Fe7Sb10O18Cl8 (P-1): theory against experiment

Volume. Calculations give 17.66 Å³/atom with r2SCAN+U+rVV10. Measurements give 17.82 Å³/atom (293 K, diffraction).